Computed values

formula & space group & experiment & functional & elastic constant C33 [GPa] & elastic constant C44 [GPa] & elastic constant C66 [GPa] \\
\hline
MnV2O4 & Fd-3m & - & revPBE & 185 & 41.8 & 41.8 \\
Au & - & C44 = 42 GPa (cubic, single crystal, 296.5 K) & rev-vdW-DF2 & 168 & 29.9 & 29.9 \\
rock-salt SnTe & Fm-3m & C44 = 9.69 GPa (298 K) & LAK & 96.5 & 17.4 & 17.4 \\
rhombohedral LaAlO3 & - & C33 = 411 GPa (Brillouin scattering and ultrasound), C44 = 121 GPa (Brillouin scattering and ultrasound), C66 = 93 GPa (Brillouin scattering and ultrasound) & r²SCAN+D3 & 418 & 127 & 111 \\
NaCl-type YS & - & C44 = 30 GPa & vdW-DF-cx & 261 & 22.9 & 22.9 \\
TbVO4 & I4_1/amd & C66 = 13.1 GPa & r²SCAN+D3 & 333 & 49.1 & 16.1 \\
rock-salt CrN & Fm-3m & - & PBE0 & 638 & 179 & 179 \\
Fe3Si & Fm-3m & C44 = 135 GPa (single crystal, 293 K, ultrasonic) & AM05 & 312 & 166 & 166 \\
antifluorite Mg2Ge & Fm-3m & C44 = 46.5 GPa & BEEF-vdW & 107 & 42.9 & 42.9 \\
CaTi2O4-type MgCr2O4 & - & - & r²SCAN+U & 385 & 134 & 119 \\
LuMnO3 & P63cm & - & hybrid DFT (HSE06) & 360 & 109 & 61.0 \\
EuMnO3 & Pnma & - & r²SCAN+U & 286 & 96.3 & 105 \\
Nb2AlC MAX phase & P63/mmc & - & vdW-DF3-opt2 & 300 & 143 & 112 \\
zircon-type ZrSiO4 & - & C33 = 490 GPa (zircon, single crystal, set iii of three), C44 = 113.3 GPa (zircon), C66 = 48.5 GPa (zircon, single crystal, set iii of three) & r²SCAN0 & 514 & 117 & 51.0 \\
rhombohedral perovskite PrAlO3 & - & - & vdW-DF3-opt2 & 409 & 124 & 110 \\
rock-salt NaBr & Fm-3m & C44 = 9.7 GPa (rock-salt, single crystal, 293 K) & DFT-LDA & 57.6 & 10.2 & 10.2 \\
zircon DyVO4 & - & C66 = 15 GPa & RPBE & 277 & 42.8 & 19.3 \\
rock-salt EuTe & - & C44 = 16.3 GPa (single crystal, 77.6 K, ultrasonic velocities) & BEEF-vdW & 76.6 & 15.3 & 15.3 \\
rutile (TiO2) & - & C33 = 484 GPa (rutile, single crystal, 298 K, adiabatic), C44 = 123.9 GPa (rutile, single crystal), C66 = 194.77 GPa (rutile, single crystal, 298 K) & optB86b-vdW & 486 & 119 & 225 \\
cubic BaF2 & Fm-3m & C44 = 26 GPa (300 K) & vdW-DF-cx & 91.6 & 24.6 & 24.6 \\
α-B6O & - & - & PBE0 & 489 & 190 & 248 \\
Ta4AlC3 MAX phase & - & - & r²SCANh & 398 & 189 & 154 \\
Tl & P63/mmc & C33 = 52.8 GPa (hexagonal, single crystal, 298 K, adiabatic), C44 = 7.27 GPa (alpha, hcp, single crystal, 295 K, adiabatic), C66 = 2.7 GPa (hexagonal, single crystal, 298 K) & optB88-vdW & 50.4 & 7.5 & 3.7 \\
c-BAs & - & C44 = 149 GPa (zinc blende, single crystal, 300 K, picosecond ultrasonics with literature bulk modulus) & hybrid DFT (HSE06) & 296 & 161 & 161 \\
MnP-type NiSi & Pnma & - & PBE+D3 & 242 & 119 & 142 \\
garnet-type Co3Al2Si3O12 & - & - & optB88-vdW & 296 & 85.1 & 85.1 \\
orthorhombic LaGaO3 & Pnma & - & B3LYP & 305 & 97.8 & 106 \\
K2Cd(CN)4 & Fd-3m & - & LAK & 26.8 & 1.0 & 1.0 \\
hexagonal TaB2 & - & - & revPBE+D3 & 476 & 244 & 255 \\
Ir & - & C44 = 256 GPa (single crystal, 300 K) & revTPSS & 656 & 294 & 294 \\
perovskite KZnF3 & - & C44 = 38.1 GPa & HSE06+D3 & 144 & 36.8 & 36.8 \\
Ca3Ga3TaSi2O14 & P321 & C33 = 218.3 GPa (4.2 K, ultrasonic pulse-echo), C44 = 41.7 GPa (296 K, at constant electric field), C66 = 38.3 GPa (4.2 K, ultrasonic pulse-echo) & DFT-LDA & 239 & 27.9 & 38.3 \\